Relaxed structures from a DFT study of Sr on Hf's site in HfO2 (P42/nmc)

They can include metastable forms and reference structures, such as a clean host or a free molecule. Learned potentials proposed many of the starting structures, and made any amorphous part.

A periodic cell (Hf47O96Sr, charge -2), relaxed in r2SCAN:
144
Lattice="0 -7.1528 10.4038 7.1528 -10.7293 0 7.1528 10.7293 0" pbc="T T T"
O 0.936 0.868 0.181
O 4.435 0.869 0.183
O 4.484 -6.274 0.271
O 8.024 -6.286 0.291
O 4.493 -2.695 0.275
O 8.056 -2.697 0.302
O 11.58 -2.699 0.3
O 8.053 0.892 0.287
O 11.603 0.882 0.286
O 4.471 4.456 0.289
O 8.025 4.471 0.269
O 8.036 8.028 0.272
Hf 8.012 -8.107 1.272
Hf 4.475 -4.485 1.289
Hf 8.059 -4.494 1.31
Hf 11.609 -4.49 1.323
Hf 0.865 -0.886 1.272
Hf 4.508 -0.883 1.275
Hf 8.074 -0.906 1.298
Hf 11.591 -0.912 1.301
Hf 4.492 2.627 1.269
Hf 8.057 2.691 1.292
Hf 11.606 2.675 1.29
Hf 8.043 6.248 1.299
O 2.685 -1.015 2.241
O 6.222 -7.906 2.272
O 9.829 -7.946 2.251
O 6.259 -4.476 2.285
O 9.826 -4.518 2.328
O 2.685 -4.433 2.276
O 13.374 -1.079 2.253
O 6.298 -1.048 2.277
O 9.831 -0.873 2.332
O 9.837 2.662 2.298
O 6.283 2.862 2.25
O 6.262 6.257 2.285
O 7.803 -9.857 2.666
O 4.711 0.896 2.668
O 4.425 -6.198 2.874
O 8.031 -6.239 2.912
O 8.092 -2.753 2.903
O 11.573 -2.76 2.904
O 0.887 -2.713 2.906
O 4.488 -2.712 2.896
O 8.028 0.897 2.864
O 11.634 0.885 2.865
O 4.473 4.507 2.919
O 8.091 4.531 2.868
Hf 9.828 -6.311 3.844
Hf 2.692 -2.654 3.828
Hf 6.226 -9.839 3.903
Hf 6.234 -6.268 3.883
Hf 2.678 -6.201 3.915
Hf 6.279 -2.701 3.886
Hf 13.395 -2.687 3.886
Sr 2.681 0.879 3.893
Hf 6.286 0.865 3.907
Hf 9.83 0.873 3.919
Hf 6.277 4.457 3.883
Hf 9.836 -2.775 3.955
O 6.037 -11.617 4.845
O 6.458 2.653 4.838
O 6.09 -8.064 4.869
O 6.253 -4.485 4.886
O 13.4 -4.478 4.883
O 2.662 -4.376 4.912
O 9.838 -0.95 4.889
O 6.413 -0.909 4.88
O 9.807 2.716 4.864
O 9.839 -4.599 4.951
O 9.836 -7.848 5.149
O 2.672 -1.129 5.144
O 7.809 -13.375 5.528
O 7.876 -9.855 5.525
O 4.325 -9.832 5.504
O 7.843 -6.306 5.52
O 11.846 -6.32 5.528
O 4.404 -6.221 5.468
O 4.657 -2.668 5.508
O 8.103 -2.749 5.506
O 11.555 -2.749 5.512
O 4.634 0.882 5.526
O 8.171 0.869 5.502
O 8.086 4.519 5.465
Hf 8.053 2.7 6.435
Hf 8.076 -8.068 6.532
Hf 4.462 -8.028 6.462
Hf 8.042 -4.532 6.501
Hf 11.638 -4.535 6.492
Hf 0.88 -4.436 6.475
Hf 4.481 -4.446 6.485
Hf 4.447 -0.909 6.527
Hf 8.054 -0.929 6.477
Hf 11.622 -0.919 6.459
Hf 8.098 -11.63 6.557
Hf 11.571 -8.069 6.552
O 6.243 -11.641 7.488
O 2.677 -8.033 7.481
O 6.242 -8.049 7.494
O 6.256 -4.483 7.508
O 9.84 -4.512 7.515
O 13.417 -4.489 7.513
O 2.678 -4.445 7.481
O 9.84 -0.95 7.504
O 6.269 -0.919 7.501
O 6.28 2.682 7.478
O 9.857 -11.552 7.619
O 9.818 -8.131 7.623
O 0.894 -6.257 8.03
O 4.469 -6.257 8.033
O 8.07 -13.389 8.102
O 8.03 -9.86 8.124
O 4.459 -9.847 8.077
O 8.058 -6.285 8.094
O 11.604 -6.308 8.097
O 4.457 -2.679 8.093
O 8.044 -2.713 8.093
O 11.635 -2.718 8.095
O 4.49 0.909 8.125
O 8.06 0.861 8.076
Hf 13.434 -6.285 9.047
Hf 6.265 -13.426 9.101
Hf 2.682 -9.855 9.087
Hf 6.228 -9.855 9.094
Hf 9.838 -9.86 9.148
Hf 2.677 -6.29 9.052
Hf 6.234 -6.279 9.061
Hf 9.829 -6.267 9.142
Hf 2.694 -2.706 9.141
Hf 6.262 -2.688 9.101
Hf 9.844 -2.684 9.066
Hf 6.293 0.88 9.089
O 6.272 -15.241 10.09
O 6.258 -11.639 10.091
O 2.682 -8.074 10.063
O 6.252 -8.05 10.093
O 13.416 -8.051 10.082
O 2.685 -4.496 10.08
O 6.241 -4.501 10.084
O 9.828 -4.466 10.108
O 6.242 -0.897 10.097
O 9.848 -0.91 10.097
O 9.816 -11.659 10.165
O 9.824 -8.053 10.16

A periodic cell (Hf47O96Sr, charge -1, atomic moments summing to 0.9 μB), relaxed in r2SCAN:
144
Lattice="0 -7.1528 10.4038 7.1528 -10.7293 0 7.1528 10.7293 0" pbc="T T T"
O 4.381 0.863 0.198
O 4.476 -6.234 0.295
O 8.019 -6.189 0.297
O 8.097 -2.672 0.303
O 11.594 -2.697 0.326
O 4.408 -2.642 0.287
O 8.072 0.893 0.294
O 11.649 0.907 0.304
O 4.423 4.409 0.307
O 8.024 4.447 0.304
O 7.983 7.962 0.296
O 7.875 -9.844 0.543
Hf 8.057 -7.936 1.342
Hf 11.64 -4.506 1.327
Hf 4.498 -4.444 1.315
Hf 8.09 -4.42 1.344
Hf 0.909 -1.025 1.333
Hf 4.568 -0.876 1.33
Hf 8.121 -0.895 1.318
Hf 11.626 -0.909 1.31
Hf 4.555 2.615 1.309
Hf 8.096 2.666 1.318
Hf 11.625 2.716 1.31
Hf 8.071 6.196 1.337
O 6.224 -7.879 2.298
O 9.9 -7.928 2.288
O 6.293 -4.478 2.306
O 2.698 -4.38 2.304
O 6.346 -1.062 2.297
O 2.739 -1.018 2.275
O 13.379 -1.003 2.323
O 9.848 2.723 2.329
O 6.328 2.87 2.29
O 6.288 6.304 2.312
O 9.852 -4.537 2.354
O 9.861 -0.864 2.355
O 7.849 -9.812 2.726
O 4.77 0.889 2.688
O 8.065 -6.307 2.93
O 4.437 -6.164 2.897
O 8.126 -2.761 2.914
O 11.593 -2.755 2.921
O 4.531 -2.708 2.915
O 0.906 -2.628 2.931
O 8.058 0.91 2.877
O 11.623 0.92 2.881
O 4.529 4.531 2.933
O 8.111 4.585 2.95
Hf 6.185 -9.885 3.934
Hf 6.245 -6.293 3.912
Hf 9.886 -6.322 3.859
Hf 2.73 -2.662 3.855
Hf 6.316 -2.708 3.921
Hf 13.405 -2.71 3.913
Sr 2.732 0.874 3.912
Hf 6.302 4.455 3.938
Hf 2.717 -6.221 3.966
Hf 9.864 -2.79 3.979
Hf 6.332 0.869 3.954
Hf 9.846 0.855 3.957
O 6.06 -11.649 4.897
O 6.052 -8.095 4.871
O 6.277 -4.493 4.904
O 13.432 -4.488 4.924
O 2.696 -4.378 4.949
O 9.837 -0.967 4.917
O 6.466 -0.908 4.891
O 6.46 2.655 4.892
O 9.86 2.7 4.902
O 9.82 -4.614 4.973
O 9.839 -7.854 5.168
O 2.693 -1.13 5.173
O 7.837 -13.392 5.546
O 4.351 -9.875 5.515
O 7.889 -9.865 5.514
O 7.809 -6.337 5.545
O 11.83 -6.321 5.531
O 4.437 -6.223 5.484
O 8.103 -2.763 5.525
O 11.563 -2.775 5.526
O 4.69 -2.662 5.526
O 4.655 0.869 5.545
O 8.184 0.871 5.529
O 8.115 4.497 5.604
Hf 4.473 -8.048 6.462
Hf 8.045 -4.554 6.498
Hf 11.641 -4.552 6.528
Hf 0.876 -4.424 6.539
Hf 4.491 -4.444 6.492
Hf 8.057 -0.951 6.502
Hf 11.62 -0.954 6.496
Hf 8.047 2.658 6.523
Hf 8.097 -11.64 6.557
Hf 8.108 -8.089 6.551
Hf 11.595 -8.079 6.565
Hf 4.432 -0.914 6.57
O 6.251 -11.634 7.519
O 6.258 -8.091 7.503
O 2.694 -8.008 7.517
O 2.699 -4.519 7.522
O 6.271 -4.484 7.533
O 9.836 -4.521 7.539
O 13.406 -4.515 7.546
O 6.273 -0.944 7.524
O 9.839 -0.948 7.533
O 6.266 2.679 7.525
O 9.836 -11.579 7.65
O 9.846 -8.146 7.637
O 4.517 -6.281 8.034
O 8.064 -13.423 8.112
O 8.043 -9.852 8.128
O 4.443 -9.836 8.091
O 8.071 -6.315 8.103
O 11.595 -6.301 8.108
O 4.441 -2.702 8.11
O 8.05 -2.704 8.124
O 11.636 -2.707 8.105
O 4.489 0.862 8.134
O 8.051 0.884 8.099
O 0.879 -6.267 8.289
Hf 6.256 -13.381 9.129
Hf 2.675 -9.833 9.123
Hf 6.228 -9.821 9.07
Hf 2.76 -6.278 9.051
Hf 6.267 -6.281 9.068
Hf 6.255 -2.707 9.103
Hf 9.847 -2.668 9.095
Hf 6.277 0.861 9.124
Hf 9.849 -9.851 9.164
Hf 9.832 -6.25 9.151
Hf 13.36 -6.265 9.155
Hf 2.68 -2.705 9.18
O 6.267 -15.174 10.119
O 6.212 -11.578 10.116
O 13.393 -8.082 10.121
O 2.481 -8.034 10.093
O 6.248 -8.039 10.119
O 2.523 -4.522 10.115
O 6.222 -4.522 10.116
O 9.847 -4.462 10.135
O 6.18 -0.942 10.117
O 9.823 -0.903 10.118
O 9.857 -11.646 10.188
O 9.858 -8.033 10.177

A periodic cell (Hf19O40Sr, charge -2), relaxed in r2SCAN with forces of up to 0.14 eV/Å left:
60
Lattice="3.5764 7.1528 -5.2019 3.5764 7.1528 5.2019 7.1528 -3.5764 -5.2019" pbc="T T T"
O 9.74 2.512 -8.058
O 8.133 4.66 -7.462
Hf 6.335 4.49 -6.439
Hf 9.834 4.463 -6.422
O 6.395 2.672 -5.511
O 9.728 2.685 -5.491
O 6.44 6.309 -5.507
O 9.714 6.292 -5.547
O 13.449 9.696 -5.446
O 8.054 8.18 -5.007
O 4.716 4.477 -4.884
O 11.351 8.036 -4.854
O 8.08 0.882 -4.847
O 8.029 4.482 -4.823
Hf 8.039 -1.016 -3.993
Hf 8.047 6.382 -3.999
Hf 11.624 9.814 -3.955
Hf 4.385 2.68 -3.9
Hf 4.385 6.21 -3.853
Hf 11.583 6.253 -3.86
Hf 8.129 9.878 -3.857
Hf 8.037 2.68 -3.84
O 6.312 -0.592 -2.965
O 9.77 5.97 -2.951
O 6.18 2.669 -2.904
O 9.898 2.692 -2.896
O 6.269 6.123 -2.932
O 6.248 9.965 -2.938
O 9.93 10.064 -2.888
O 2.637 2.661 -2.841
O 4.21 8.042 -2.531
O 8.319 8.073 -2.534
O 4.422 0.937 -2.355
O 4.379 4.448 -2.306
O 11.525 7.919 -2.303
O 8.111 11.641 -2.299
O 8.065 1.124 -2.209
O 8.018 4.225 -2.177
Hf 6.188 4.476 -1.393
Hf 6.298 11.599 -1.392
Hf 2.671 0.892 -1.329
Hf 6.237 0.953 -1.344
Hf 9.845 4.392 -1.323
Sr 6.264 8.041 -1.325
Hf 2.581 4.446 -1.238
Hf 9.838 8.038 -1.21
O 9.995 6.215 -0.358
O 2.513 2.633 -0.306
O 6.248 2.8 -0.256
O 6.3 5.993 -0.093
O 6.258 10.078 -0.099
O 0.905 0.755 0.203
O 4.255 4.457 0.296
O 4.354 8.04 0.287
O 8.177 8.039 0.287
O 8.379 4.462 0.398
Hf 4.525 6.25 1.303
Hf 8.055 6.245 1.357
O 6.267 6.28 2.366
O 4.498 8.005 2.851

A periodic cell (Hf19O40Sr), relaxed in HSE06 with forces of up to 0.20 eV/Å left:
60
Lattice="3.5764 7.1528 -5.2019 3.5764 7.1528 5.2019 7.1528 -3.5764 -5.2019" pbc="T T T"
O 9.823 2.476 -8.126
O 8.199 4.536 -7.608
Hf 6.325 4.438 -6.503
Hf 9.88 4.495 -6.401
O 6.432 2.617 -5.613
O 9.677 2.68 -5.532
O 6.363 6.245 -5.508
O 9.844 6.31 -5.413
O 13.467 9.892 -5.42
O 8.081 0.793 -4.966
O 8.057 4.485 -4.983
O 8.039 8.006 -4.995
O 11.477 8.197 -4.962
O 4.662 4.44 -4.911
Hf 8.068 2.635 -4.019
Hf 11.58 6.412 -3.951
Hf 8.06 6.244 -3.928
Hf 4.481 6.267 -3.918
Hf 8.098 9.719 -3.921
Hf 11.642 9.965 -3.917
Hf 4.674 -0.887 -3.795
Hf 8.163 -0.947 -3.838
Hf 4.314 2.683 -3.847
O 6.268 2.695 -2.989
O 9.852 10.2 -3.007
O 9.776 2.699 -2.854
O 6.275 6.105 -2.855
O 6.365 -0.72 -2.778
O 2.537 2.61 -2.762
O 9.859 6.125 -2.795
O 6.35 9.98 -2.808
O 8.086 4.412 -2.465
O 4.273 8.007 -2.474
O 8.299 8.104 -2.53
O 11.508 8.07 -2.403
O 4.506 1.002 -2.349
O 8.091 0.982 -2.325
O 4.39 4.286 -2.347
O 8.089 11.872 -2.242
Hf 6.295 4.283 -1.597
Hf 2.577 4.476 -1.353
Hf 9.783 4.459 -1.356
Hf 6.298 0.914 -1.321
Hf 6.298 11.673 -1.31
Hf 2.736 0.917 -1.246
Hf 9.839 7.916 -1.218
Sr 6.256 7.996 -1.241
O 6.079 2.729 -0.336
O 2.831 2.735 -0.201
O 5.352 5.52 -0.157
O 9.92 6.144 -0.157
O 6.225 10.069 -0.036
O 7.952 4.585 0.126
O 1.159 0.898 0.319
O 4.3 4.611 0.28
O 8.155 7.987 0.275
O 4.341 8.086 0.379
Hf 4.468 6.395 1.557
O 6.391 6.39 2.216
O 4.477 7.871 3.026

A periodic cell (Hf19O40Sr, charge -1, net moment 1 μB), relaxed in HSE06 with forces of up to 0.12 eV/Å left:
60
Lattice="3.5764 7.1528 -5.2019 3.5764 7.1528 5.2019 7.1528 -3.5764 -5.2019" pbc="T T T"
O 9.919 2.511 -8.03
O 8.236 4.524 -7.608
Hf 6.339 4.472 -6.559
Hf 9.836 4.497 -6.347
O 6.601 2.641 -5.752
O 9.662 2.702 -5.514
O 9.84 6.347 -5.474
O 6.215 6.245 -5.408
O 13.554 9.745 -5.413
O 8.072 0.854 -4.984
O 4.748 4.265 -4.97
O 8.066 4.568 -4.963
O 7.967 8.021 -5.003
O 11.383 8.247 -4.996
O 4.545 7.961 -4.473
Hf 8.014 2.713 -4.013
Hf 11.555 6.446 -4.001
Hf 8.092 9.835 -3.997
Hf 4.532 5.97 -3.938
Hf 8.042 6.329 -3.888
Hf 8.078 -0.815 -3.817
Hf 4.296 2.6 -3.798
Hf 11.749 9.871 -3.824
O 6.227 2.531 -3.069
O 9.884 10.242 -3.115
O 6.213 -0.58 -2.937
O 9.791 2.694 -2.907
O 9.847 6.021 -2.853
O 6.351 10.004 -2.865
O 2.492 2.602 -2.768
O 6.257 6.151 -2.825
O 8.355 8.096 -2.557
O 8.091 0.915 -2.361
O 4.387 1.017 -2.351
O 4.437 4.328 -2.37
O 7.947 4.331 -2.377
O 11.536 8.069 -2.436
O 4.264 8.253 -2.412
O 8.092 11.803 -2.294
Hf 6.252 0.971 -1.429
Hf 9.725 4.357 -1.387
Hf 6.299 11.637 -1.403
Hf 2.727 0.871 -1.253
Hf 6.22 4.527 -1.304
Sr 6.308 8.092 -1.289
Hf 2.628 4.457 -1.241
Hf 9.867 7.919 -1.224
O 5.925 2.752 -0.463
O 9.944 6.112 -0.259
O 2.594 2.63 -0.221
O 6.251 6.082 -0.043
O 6.171 10.117 -0.041
O 8.123 4.381 0.169
O 4.226 4.547 0.279
O 8.223 8.045 0.258
O 4.333 8.069 0.421
Hf 8.083 6.186 1.251
Hf 4.567 6.267 1.435
O 6.4 6.263 2.422
O 4.472 7.727 3.177

A periodic cell (Hf19O40Sr, charge -2), relaxed in HSE06:
60
Lattice="3.5764 7.1528 -5.2019 3.5764 7.1528 5.2019 7.1528 -3.5764 -5.2019" pbc="T T T"
O 9.843 2.419 -8.134
O 8.189 4.504 -7.574
Hf 6.335 4.478 -6.478
Hf 9.862 4.509 -6.413
O 6.497 2.648 -5.609
O 9.614 2.704 -5.576
O 9.82 6.318 -5.487
O 13.536 9.736 -5.486
O 6.298 6.288 -5.434
O 8.029 8.056 -4.983
O 8.058 0.814 -4.916
O 4.751 4.407 -4.869
O 8.039 4.537 -4.924
O 11.406 8.142 -4.935
Hf 8.047 2.674 -3.964
Hf 8.06 9.841 -3.955
Hf 8.05 -0.98 -3.904
Hf 4.476 6.221 -3.941
Hf 8.054 6.317 -3.903
Hf 11.581 6.343 -3.945
Hf 4.347 2.685 -3.804
Hf 11.643 9.835 -3.846
O 6.247 2.666 -2.959
O 9.845 10.158 -2.982
O 6.253 -0.656 -2.9
O 9.847 2.711 -2.937
O 6.264 6.148 -2.874
O 9.847 6.051 -2.879
O 6.265 9.961 -2.875
O 2.551 2.691 -2.779
O 4.24 8.043 -2.511
O 8.299 8.085 -2.517
O 11.502 8.038 -2.361
O 8.062 1.023 -2.311
O 4.42 1.067 -2.313
O 4.441 4.354 -2.271
O 8.041 4.369 -2.33
O 8.086 11.776 -2.258
Hf 6.241 0.969 -1.365
Hf 9.856 4.374 -1.365
Hf 6.268 4.475 -1.381
Hf 6.269 11.618 -1.388
Hf 2.684 0.882 -1.272
Hf 2.623 4.451 -1.257
Sr 6.267 8.054 -1.28
Hf 9.824 7.978 -1.211
O 6.076 2.77 -0.327
O 9.854 6.173 -0.277
O 2.644 2.631 -0.229
O 6.268 6.014 -0.063
O 6.23 10.09 -0.058
O 0.909 0.851 0.221
O 8.209 4.375 0.237
O 4.177 4.524 0.345
O 4.344 8.038 0.323
O 8.18 8.056 0.318
Hf 8.093 6.172 1.254
Hf 4.595 6.25 1.393
O 6.396 6.266 2.416
O 4.521 7.885 2.889

A periodic cell (Hf19O40Sr, charge -1, net moment 1 μB), relaxed in HSE06:
60
Lattice="3.5764 7.1528 -5.2019 3.5764 7.1528 5.2019 7.1528 -3.5764 -5.2019" pbc="T T T"
O 9.854 2.65 -8.009
O 11.225 4.926 -7.632
O 8.138 4.674 -7.487
Hf 6.316 4.459 -6.475
Hf 9.765 4.45 -6.316
O 6.411 2.649 -5.514
O 6.417 6.254 -5.472
O 9.689 6.324 -5.519
O 9.797 2.656 -5.418
O 13.473 9.683 -5.434
O 4.711 4.405 -4.95
O 8.019 8.177 -5.021
O 8.082 0.912 -4.913
O 11.399 8.059 -4.89
O 8.077 4.467 -4.848
Hf 8.117 -0.964 -4.054
Hf 4.433 6.107 -3.962
Hf 8.043 6.385 -3.976
Hf 4.368 2.608 -3.9
Hf 11.599 6.271 -3.893
Hf 11.697 9.814 -3.922
Hf 8.17 9.878 -3.866
Hf 7.996 2.67 -3.841
O 6.299 -0.587 -3.007
O 6.307 9.979 -2.956
O 6.171 2.658 -2.878
O 9.839 2.668 -2.862
O 9.8 6.012 -2.934
O 6.202 6.168 -2.898
O 9.96 10.063 -2.887
O 2.621 2.552 -2.846
O 8.306 8.072 -2.546
O 4.446 0.878 -2.381
O 4.365 4.392 -2.39
O 11.593 7.993 -2.363
O 8.043 1.049 -2.265
O 8.096 11.652 -2.341
O 7.978 4.308 -2.223
Hf 6.146 4.483 -1.389
Hf 6.273 11.581 -1.419
Hf 2.663 0.861 -1.319
Hf 6.24 0.988 -1.301
Hf 9.805 4.395 -1.332
Sr 6.229 8.066 -1.343
Hf 2.623 4.473 -1.241
Hf 9.862 8.008 -1.242
O 10.079 6.2 -0.385
O 2.53 2.655 -0.339
O 6.27 2.797 -0.246
O 6.303 6.022 -0.087
O 6.255 10.059 -0.094
O 4.323 4.447 0.227
O 1 0.746 0.289
O 4.347 8.043 0.304
O 8.194 7.994 0.252
O 8.374 4.452 0.364
Hf 4.468 6.247 1.328
Hf 7.943 6.203 1.321
O 6.238 6.261 2.39
O 4.466 7.917 2.892

A periodic cell (Hf19O40Sr), relaxed in DD-RSH-CAM with forces of up to 0.17 eV/Å left:
60
Lattice="3.5764 7.1528 -5.2019 3.5764 7.1528 5.2019 7.1528 -3.5764 -5.2019" pbc="T T T"
O 9.823 2.474 -8.129
O 8.197 4.538 -7.603
Hf 6.324 4.44 -6.502
Hf 9.876 4.493 -6.401
O 6.434 2.621 -5.612
O 9.672 2.677 -5.536
O 6.367 6.246 -5.512
O 9.844 6.308 -5.418
O 13.467 9.892 -5.424
O 8.08 0.795 -4.96
O 8.059 4.484 -4.978
O 8.037 8.005 -4.992
O 11.472 8.196 -4.953
O 4.663 4.444 -4.907
Hf 8.068 2.637 -4.018
Hf 11.58 6.408 -3.951
Hf 8.059 6.243 -3.928
Hf 4.481 6.269 -3.918
Hf 8.1 9.716 -3.923
Hf 11.643 9.964 -3.916
Hf 4.673 -0.886 -3.796
Hf 8.16 -0.946 -3.84
Hf 4.316 2.685 -3.847
O 6.269 2.699 -2.988
O 9.853 10.193 -3.006
O 9.776 2.702 -2.858
O 6.273 6.102 -2.86
O 6.363 -0.716 -2.785
O 2.541 2.609 -2.768
O 9.857 6.122 -2.801
O 6.35 9.983 -2.816
O 8.083 4.414 -2.457
O 4.269 8.009 -2.473
O 8.301 8.106 -2.53
O 11.514 8.059 -2.395
O 4.506 1.001 -2.346
O 8.091 0.982 -2.318
O 4.388 4.282 -2.344
O 8.09 11.875 -2.238
Hf 6.289 4.281 -1.598
Hf 2.578 4.474 -1.352
Hf 9.784 4.46 -1.357
Hf 6.297 0.91 -1.321
Hf 6.298 11.676 -1.31
Hf 2.736 0.917 -1.247
Hf 9.841 7.922 -1.219
Sr 6.257 8.006 -1.247
O 6.079 2.726 -0.34
O 2.83 2.733 -0.207
O 5.346 5.512 -0.156
O 9.919 6.148 -0.166
O 6.225 10.074 -0.038
O 7.961 4.58 0.134
O 1.159 0.899 0.321
O 4.309 4.616 0.283
O 8.157 7.989 0.277
O 4.339 8.084 0.381
Hf 4.471 6.393 1.558
O 6.391 6.389 2.214
O 4.478 7.869 3.025

A periodic cell (Hf19O40Sr, charge -1, net moment 1 μB), relaxed in DD-RSH-CAM:
60
Lattice="3.5764 7.1528 -5.2019 3.5764 7.1528 5.2019 7.1528 -3.5764 -5.2019" pbc="T T T"
O 9.908 2.499 -8.038
O 8.225 4.526 -7.606
Hf 6.337 4.481 -6.555
Hf 9.832 4.502 -6.356
O 6.591 2.65 -5.743
O 9.659 2.702 -5.522
O 9.845 6.346 -5.479
O 6.207 6.255 -5.412
O 13.556 9.749 -5.418
O 8.076 0.86 -4.978
O 4.743 4.275 -4.961
O 8.06 4.567 -4.961
O 7.968 8.022 -5.003
O 11.386 8.238 -4.985
O 4.52 7.969 -4.455
Hf 8.02 2.715 -4.016
Hf 11.561 6.433 -3.999
Hf 8.09 9.832 -3.998
Hf 4.529 5.978 -3.926
Hf 8.044 6.327 -3.89
Hf 8.079 -0.807 -3.806
Hf 4.31 2.602 -3.804
Hf 11.739 9.868 -3.824
O 6.237 2.533 -3.065
O 9.876 10.235 -3.106
O 6.212 -0.581 -2.939
O 9.793 2.696 -2.909
O 9.846 6.02 -2.862
O 6.354 10.013 -2.868
O 2.508 2.605 -2.779
O 6.263 6.141 -2.83
O 8.358 8.092 -2.555
O 8.09 0.905 -2.352
O 4.399 1.023 -2.352
O 4.437 4.336 -2.367
O 7.956 4.335 -2.375
O 11.538 8.058 -2.429
O 4.255 8.254 -2.409
O 8.095 11.809 -2.29
Hf 6.253 0.965 -1.425
Hf 9.733 4.358 -1.387
Hf 6.302 11.639 -1.394
Hf 2.737 0.872 -1.265
Hf 6.221 4.518 -1.308
Sr 6.304 8.09 -1.29
Hf 2.626 4.455 -1.244
Hf 9.873 7.928 -1.226
O 5.933 2.745 -0.459
O 9.935 6.118 -0.27
O 2.586 2.625 -0.228
O 6.252 6.07 -0.046
O 6.174 10.117 -0.043
O 8.13 4.378 0.17
O 4.222 4.538 0.283
O 8.223 8.045 0.26
O 4.328 8.061 0.423
Hf 8.084 6.184 1.243
Hf 4.561 6.261 1.43
O 6.397 6.266 2.413
O 4.477 7.736 3.172

A periodic cell (Hf19O40Sr, charge -2), relaxed in DD-RSH-CAM:
60
Lattice="3.5764 7.1528 -5.2019 3.5764 7.1528 5.2019 7.1528 -3.5764 -5.2019" pbc="T T T"
O 9.843 2.418 -8.139
O 8.185 4.505 -7.568
Hf 6.332 4.478 -6.478
Hf 9.86 4.507 -6.412
O 6.497 2.651 -5.611
O 9.614 2.702 -5.578
O 9.822 6.317 -5.491
O 13.537 9.738 -5.493
O 6.299 6.288 -5.439
O 8.027 8.055 -4.98
O 8.058 0.816 -4.915
O 4.749 4.41 -4.864
O 8.039 4.535 -4.922
O 11.404 8.142 -4.927
Hf 8.048 2.674 -3.964
Hf 8.061 9.839 -3.957
Hf 8.049 -0.978 -3.906
Hf 4.475 6.223 -3.943
Hf 8.055 6.315 -3.905
Hf 11.583 6.342 -3.944
Hf 4.351 2.686 -3.802
Hf 11.643 9.835 -3.845
O 6.249 2.665 -2.96
O 9.845 10.157 -2.985
O 6.252 -0.657 -2.905
O 9.845 2.712 -2.937
O 6.264 6.145 -2.88
O 9.849 6.051 -2.885
O 6.265 9.963 -2.881
O 2.554 2.69 -2.784
O 4.236 8.046 -2.509
O 8.303 8.083 -2.515
O 11.505 8.036 -2.355
O 8.061 1.023 -2.306
O 4.421 1.069 -2.308
O 4.442 4.354 -2.268
O 8.042 4.369 -2.325
O 8.086 11.777 -2.256
Hf 6.241 0.966 -1.365
Hf 9.856 4.377 -1.365
Hf 6.268 4.474 -1.381
Hf 6.268 11.62 -1.389
Hf 2.684 0.882 -1.273
Hf 2.626 4.451 -1.257
Sr 6.266 8.053 -1.281
Hf 9.826 7.981 -1.211
O 6.076 2.768 -0.332
O 9.852 6.175 -0.281
O 2.643 2.632 -0.233
O 6.268 6.009 -0.064
O 6.231 10.094 -0.06
O 0.912 0.853 0.225
O 8.212 4.375 0.246
O 4.179 4.522 0.349
O 4.342 8.037 0.327
O 8.182 8.056 0.322
Hf 8.091 6.173 1.254
Hf 4.591 6.248 1.395
O 6.393 6.267 2.411
O 4.52 7.883 2.894

A periodic cell (Hf19O40Sr, charge -1, net moment 1 μB), relaxed in DD-RSH-CAM:
60
Lattice="3.5764 7.1528 -5.2019 3.5764 7.1528 5.2019 7.1528 -3.5764 -5.2019" pbc="T T T"
O 9.85 2.64 -8.017
O 11.22 4.925 -7.638
O 8.139 4.684 -7.486
Hf 6.316 4.46 -6.474
Hf 9.774 4.452 -6.323
O 6.413 2.649 -5.517
O 6.421 6.254 -5.478
O 9.689 6.327 -5.528
O 9.799 2.655 -5.424
O 13.472 9.686 -5.437
O 8.02 8.177 -5.015
O 8.084 0.908 -4.906
O 4.713 4.408 -4.944
O 8.082 4.465 -4.851
O 11.396 8.061 -4.882
Hf 8.124 -0.975 -4.054
Hf 4.434 6.111 -3.961
Hf 8.047 6.381 -3.981
Hf 4.37 2.611 -3.897
Hf 11.601 6.273 -3.891
Hf 11.697 9.815 -3.92
Hf 8.169 9.877 -3.862
Hf 7.997 2.668 -3.842
O 6.296 -0.57 -3.025
O 6.308 9.984 -2.957
O 6.172 2.657 -2.879
O 9.837 2.666 -2.864
O 9.803 6.013 -2.94
O 6.206 6.16 -2.904
O 9.961 10.068 -2.891
O 2.622 2.55 -2.849
O 8.312 8.07 -2.544
O 4.447 0.88 -2.375
O 4.367 4.392 -2.383
O 11.593 7.991 -2.354
O 8.038 1.051 -2.258
O 8.095 11.652 -2.336
O 7.981 4.304 -2.222
Hf 6.15 4.481 -1.391
Hf 6.27 11.584 -1.418
Hf 2.664 0.86 -1.322
Hf 6.238 0.995 -1.292
Hf 9.807 4.397 -1.333
Sr 6.225 8.067 -1.346
Hf 2.624 4.471 -1.237
Hf 9.864 8.007 -1.237
O 10.081 6.198 -0.385
O 2.529 2.652 -0.34
O 6.264 2.798 -0.247
O 6.299 6.019 -0.089
O 6.257 10.064 -0.095
O 4.322 4.445 0.234
O 1.004 0.743 0.285
O 4.342 8.044 0.311
O 8.195 7.993 0.261
O 8.37 4.452 0.365
Hf 4.461 6.246 1.33
Hf 7.925 6.2 1.315
O 6.232 6.262 2.386
O 4.465 7.914 2.896
